Simulation summary

Within DFT (PBEsol), Cd2GaTaAs4 in Pmm2, No. 25 is found to have a formation energy per atom of 0.03 eV per atom.

indium(III) phosphate in P3121, No. 152 was studied in vdW-DF-cx (remark: doubtful: it includes the strain energy of another functional's geometry), where its formation energy per atom equals -1.87 eV per atom.

Within r2SCAN meta-GGA, W2Ru2GeSi7 in Pm (remark: doubtful: it includes the strain energy of another functional's geometry) is found to have a formation energy per atom of -0.23 eV per atom.

Mg2CaHgO4 in R3m, No. 160 was studied in PBE+D3(BJ), where its formation energy per atom equals -2.14 eV per atom.

germanium monotelluride in F-43m, No. 216 was studied in PET-MAD-S 1.6 (machine-learned potential), where its formation energy per atom equals 0.23 eV per atom. Measurements on GeTe (R3m) find a formation enthalpy of -33.5 kJ/mol, or -0.174 eV/atom.

Within PBE+U, FeMn2SO7 in Cm, No. 8 is found to have a formation energy per atom of -1.83 eV per atom.

Within r2SCAN meta-GGA, L12 PdAu3 is found to have a formation energy per atom of -0.09 eV per atom. As measured, PdAu3 (alloy, Fm-3m) has a formation enthalpy of -32 kJ/mol (298 K, direct reaction calorimetry).

Within DFT (PBE), Re3SSe4Te in Cm, No. 8 (remark: doubtful: it includes the strain energy of another functional's geometry) is found to have a formation energy per atom of -0.12 eV per atom.

Within r2SCAN meta-GGA, Cd2Ge2S3Te in Pmmm, No. 47 is found to have a formation energy per atom of -0.30 eV per atom.

CrMoO6 in Pm, No. 6 was studied in r2SCAN meta-GGA (remark: doubtful: it includes the strain energy of another functional's geometry), where its formation energy per atom equals -1.77 eV per atom.

Within DFT (PBE), Pd2BiSb in P-6m2, No. 187 is found to have a formation energy per atom of -0.35 eV per atom.

Within DFT (PBE), Cr3Pd5Pb2 in R-3m, No. 166 is found to have a formation energy per atom of 0.01 eV per atom.

Within SevenNet-0 (machine-learned potential), a 2D slab of In4Te2SeS is found to have a formation energy per atom of -0.41 eV per atom.

Within vdW-DF-C09, IrCoAl2 in P4/mmm (remark: doubtful: it includes the strain energy of another functional's geometry) is found to have a formation energy per atom of -0.75 eV per atom.

Pb2HfTiO6 in R3m was studied in WC, where its formation energy per atom equals -2.59 eV per atom.

In4As3Sb in Amm2 was studied in r2SCAN meta-GGA (remark: doubtful: it includes the strain energy of another functional's geometry), where its formation energy per atom equals -0.34 eV per atom.

KLaCrO3 in Imm2 was studied in DFT (PBEsol) (remark: not the ground state), where its formation energy per atom equals -2.18 eV per atom.

Within r2SCAN meta-GGA, W15Co in Pm-3m, No. 221 (remark: doubtful: it includes the strain energy of another functional's geometry) is found to have a formation energy per atom of 0.07 eV per atom.

HfTa2C3 in Cmmm was studied in rSCAN (remark: doubtful: it includes the strain energy of another functional's geometry), where its formation energy per atom equals -0.91 eV per atom.

Within DFT (PBEsol), In4Te5O in Cm, No. 8 is found to have a formation energy per atom of -0.37 eV per atom.

Within DFT (PBE), low cristobalite (silicon dioxide) is found to have a formation energy per atom of -2.80 eV per atom. In experiments on it, the formation enthalpy is -909.5 kJ/mol (α-cristobalite, 298 K).

GaSbCl in P-3m1, No. 164 was studied in vdW-DF-C09, where its formation energy per atom equals -0.26 eV per atom.

Al5InN6 in P31m, No. 157 was studied in DFT (PBEsol), where its formation energy per atom equals -1.21 eV per atom.

NiFe7B4 in Cmm2, No. 35 was studied in revPBE (remark: doubtful: it includes the strain energy of another functional's geometry), where its formation energy per atom equals -0.25 eV per atom.

Within DFT (PBEsol), Hf5NbC2N4 in P-3m1, No. 164 is found to have a formation energy per atom of -1.62 eV per atom.

HfTiGe2 in Amm2 was studied in DFT (PBEsol), where its formation energy per atom equals -0.53 eV per atom.

Within r2SCAN+rVV10, GeSc2Se2Te2 in R3m, No. 160 (remark: doubtful: it includes the strain energy of another functional's geometry) is found to have a formation energy per atom of -0.53 eV per atom.

ScGaO3 in R32, No. 155 was studied in DFT (PBEsol), where its formation energy per atom equals -2.74 eV per atom.

RbNaO in P4/nmm was studied in PBEsol+D3(BJ) (remark: doubtful: it includes the strain energy of another functional's geometry), where its formation energy per atom equals -0.93 eV per atom.

CdZn3Se4 in Pm, No. 6 was studied in MACE-MPA-0 (machine-learned potential), where its formation energy per atom equals -0.69 eV per atom.

In5GaP6 in P-4m2 was studied in DFT (PBEsol), where its formation energy per atom equals -0.23 eV per atom.

Sr4GeBr4 in P-43m, No. 215 was studied in DFT (PBEsol), where its formation energy per atom equals -1.51 eV per atom.